Computed values

r²SCAN run on SnTe [R3m] finished: V/N = 32.6 Å³/atom [observed: SnTe (Fm-3m): volume 31.55 Å³/atom (diffraction)]
PBEsol run on Cd2SeTe [R3m] finished: elastic stiffness constant C33 = 74.01 GPa, elastic stiffness constant C44 = 12.49 GPa, Poisson's ratio νH in the Hill approximation = 0.357, polycrystalline longitudinal sound velocity = 3.374 km/s, transverse sound velocity vt of the polycrystalline aggregate = 1.592 km/s, Debye temperature from elastic constants = 169.5 K
r²SCAN run on B2NP [P-4m2], (001) biaxial strain, ε = -1.5% finished: strain perpendicular to the (001) plane = 0.713 %
PBEsol run on ScYGaN3 [P3m1], on the lattice of ScInGaN3 finished: average nearest-neighbor distance = 2.202 Å, Y-site bond length averaged over the 6 nearest neighbours = 2.315 Å
PBEsol run on AlB2-type ScB2 [P6/mmm], P = 20 GPa finished: a = 3.049 Å, unit cell dimension c = 3.372 Å, mass per unit volume = 4.072 g/cm3, average nearest-neighbor distance = 1.986 Å, shortest B–neighbor distance in the first coordination shell = 1.760 Å, largest B–ligand distance in the first coordination shell = 1.760 Å [observed: ScB2 (AlB2 type, P6/mmm) at ambient pressure: a = 3.148 Å (X-ray powder diffraction), density 3.642 g/cm³]
PBEsol run on L12 Al3Sc, P = 20 GPa finished: a = 3.863 Å, mass per unit volume = 3.626 g/cm3, average nearest-neighbor distance = 2.732 Å, shortest Al–neighbor distance in the first coordination shell = 2.732 Å, largest Al–ligand distance in the first coordination shell = 2.732 Å, dilatation ΔV/V = -14.65 % [observed: Al3Sc (Cu3Au type, Pm-3m) at ambient pressure: a = 4.1 Å; Al3Sc (Pm-3m) at ambient pressure: density 3.032 g/cm³ (X-ray density)]
r²SCAN run on In2AlAs2Sb [I-4m2] finished: mass per unit volume = 5.137 g/cm3, average nearest-neighbor distance = 2.604 Å, a = 4.318 Å, unit cell dimension c = 18.31 Å, Al-site bond length averaged over the 4 nearest neighbours = 2.512 Å
rSCAN run on AlYN2 [P3m1], (0001) biaxial strain, ε = +2% finished: calculated Eg (direct) = 2.521 eV
GW (G0W0 from PBEsol) run on Li2CN2 [I4/mmm], +1% strain applied along the [001] axis finished: calculated Eg (direct) = 5.951 eV
PBE run on ZnO, (0001) biaxial strain, ε = -0.75% finished: electron effective mass = 0.15 mₑ [observed: unstrained ZnO (hexagonal, P63mc): electron mass 0.27 m_e (300 K)]
PBEsol run on AlTi2N [P63/mmc], (0001) biaxial strain, ε = +2.4% finished: electrical resistivity at 300 K = 20.1 μΩ-cm [observed: unstrained AlTi2N (P63/mmc): resistivity 34.3 μΩ cm (300 K, residual resistivity ratio 2.8)]
LDA run on zinc blende MgS finished: V/N = 21.9 Å³/atom [observed: MgS (Fm-3m): volume 17.61 Å³/atom (diffraction)]